Computed values

formula & symmetry & theory & bulk modulus [GPa] & lab value \\
\hline
EuTiO3 & Pm-3m & r2SCAN+D4 & 198 & bulk modulus = 180.9 GPa (cubic perovskite, powder, 300 K, high-pressure x-ray diffraction) \\